{"compound": "orthorhombic O4 W1 Y1", "space_group": "Cmmm, no. 65", "system": "-3% biaxial strain in the (001) plane", "method": "PET-OMAD-S (machine-learned potential)", "lowest zone-centre optic mode frequency (negative when imaginary) [cm⁻¹]": -65.03}
{"compound": "monoclinic Cl4 F2 Lu1 Y1", "space_group": "C2, no. 5", "method": "DFT-HSE06", "remark": "doubtful: it includes the strain energy of another functional's geometry", "mixing energy relative to LuFCl₂ and YFCl₂ in the C2/c structure [meV/atom]": 0.295}
{"compound": "rhombohedral Br6 Ga1 Rb2 Sc1", "space_group": "R3̄, no. 148", "method": "DFT-PBEsol", "remark": "doubtful", "harmonic mean of the directional hole effective masses [m_0]": 0.745}
{"compound": "L12 TiNi₃", "method": "r2SCAN+rVV10", "mean atomic volume [Å3/atom]": 11.3, "experiment": "TiNi3 (P63/mmc): volume 11.67 Å³/atom (diffraction)"}
{"compound": "tetragonal Cu1 In1 Si1 Te4", "space_group": "I4̄, no. 82", "method": "DFT (LDA)", "mean atomic volume [Å3/atom]": 29.1}
{"compound": "monoclinic Bi1 Na2 Se3 Te1 Y1", "space_group": "Pm, no. 6", "method": "DFT (LDA)", "remark": "doubtful: it includes the strain energy of another functional's geometry", "mixing energy relative to Na₂YBiSe₄ and Na₂YBiTe₄ in the P2/m structure [meV/atom]": 5.435}
{"compound": "orthorhombic Nb2 Ta1 W3", "space_group": "Cmm2, no. 35", "system": "on the lattice of TaW3Mo2", "method": "SOGGA", "density of states within about 0.2 eV of the Fermi energy [states/eV per atom]": 0.624}
{"compound": "monoclinic Br1 Cl2 H1 Rb4", "space_group": "P2/m, no. 10", "system": "+1% uniaxial strain along [100]", "method": "G0W0+BSE", "lowest bright exciton energy [eV]": 5.126, "index of refraction n at a wavelength of 589 nm accounting for electron-hole attraction": 1.624}
{"compound": "In2O", "space_group": "P63mc", "system": "on the lattice of Sc2O", "method": "DFT-PBEsol", "remark": "without LO-TO splitting", "top zone-centre optical mode [cm⁻¹]": 232}
{"compound": "rhombohedral Be3 Se1 Te4 Zn2", "space_group": "R3m, no. 160", "system": "-0.75% uniaxial strain along [11-20]", "method": "DFT-r2SCAN", "lowest zone-centre optic mode frequency (negative when imaginary) [cm⁻¹]": 38.72}
{"compound": "Mg2Zn3SSe4", "space_group": "R3m", "method": "DFT-r2SCAN", "cell length a [angstrom]": 4.035, "c-axis length [angstrom]": 49.81, "mass per unit volume [g cm⁻³]": 4.203, "mean nearest-neighbour distance [angstrom]": 2.447}
{"compound": "orthorhombic Ge3 Si7", "space_group": "Imm2, no. 44", "system": "+1% uniaxial strain along [010]", "method": "SevenNet-l3i5 (machine-learned potential)", "lowest zone-centre optic mode frequency (negative when imaginary) [cm⁻¹]": 74.28}
{"compound": "NaPSe2", "space_group": "R3m", "method": "DFT-PBEsol", "bulk modulus K [GPa]": 49}
{"compound": "trigonal Au3 Fr1 S2", "space_group": "P3̄m1, no. 164", "method": "DFT (LDA)", "calculated lowest direct bandgap [eV]": 2.266}
{"compound": "tetragonal Mo1 Ru4 Ti3", "space_group": "P4/mmm, no. 123", "method": "PET-OMat-S (machine-learned potential)", "elastic stiffness constant C44 [GPa]": 104.6, "Poisson's ratio (Voigt–Reuss–Hill average)": 0.295, "aggregate compressional wave velocity VP [km/s]": 6.288, "transverse sound velocity vt of the polycrystalline aggregate [km/s]": 3.390, "Debye temperature (elastic) [K]": 460.2}
{"compound": "orthorhombic Ag1 Al1 Co1 Ni1", "space_group": "Pmm2, no. 25", "method": "DFT-PBEsol", "formation enthalpy [eV atom⁻¹]": 0.00}
{"compound": "tetragonal O1 V1", "space_group": "P4/nmm, no. 129", "system": "+0.75% shear strain between [100] and [001]", "method": "HSEsol", "remark": "doubtful: the cell may not be fully relaxed", "lowest zone-centre optic mode frequency (negative when imaginary) [cm⁻¹]": 53.80}
{"compound": "CuBC4N4", "space_group": "P-43m", "method": "HSE06+BSE", "binding energy of the lowest Q = 0 exciton [eV]": 1.580, "lowest bright exciton energy [eV]": 3.434, "index of refraction n at a wavelength of 589 nm accounting for electron-hole attraction": 1.954}
{"compound": "GdSH", "space_group": "P63/mmc", "method": "DFT-PBEsol", "harmonic mean of the directional hole effective masses [m_0]": 0.148, "G_VRH [GPa]": 71.51, "VRH-averaged elastic modulus E [GPa]": 171.7, "elastic stiffness constant C11 [GPa]": 199.5, "elastic stiffness constant C12 [GPa]": 52.00, "elastic stiffness constant C13 [GPa]": 47.50}
{"compound": "cubic Ca6 Mg2 N1", "space_group": "Fm3̄m, no. 225", "method": "SOGGA", "mean atomic volume [Å3/atom]": 29.6}
{"compound": "orthorhombic O5 Y2 Zr1", "space_group": "Cmcm, no. 63", "method": "DFT-r2SCAN", "lowest zone-centre optic mode frequency (negative when imaginary) [cm⁻¹]": -104.3, "mean electronic dielectric constant ε∞": 4.150, "zero-frequency electronic refractive index (directional average)": 2.037}
{"compound": "In5GaP4As2", "space_group": "P1", "method": "PET-OMAD-S+D3(BJ) (machine-learned potential)", "aggregate compressional wave velocity VP [km/s]": 4.563, "transverse sound velocity vt of the polycrystalline aggregate [km/s]": 2.404, "Debye temperature (elastic) [K]": 275.2}
{"compound": "monoclinic O9 Pb1 Ti4", "space_group": "C2, no. 5", "method": "DFT-PBEsol", "calculated lowest direct bandgap [eV]": 2.755}
{"compound": "ZrRu2Si", "space_group": "Fm-3m", "system": "-3% uniaxial strain along [001]", "method": "PBEsol+DMFT", "maximum long-time d-shell magnetic moment in the paramagnetic phase [μ_B]": 0.000, "maximum instantaneous local moment of a d shell [μ_B]": 1.433}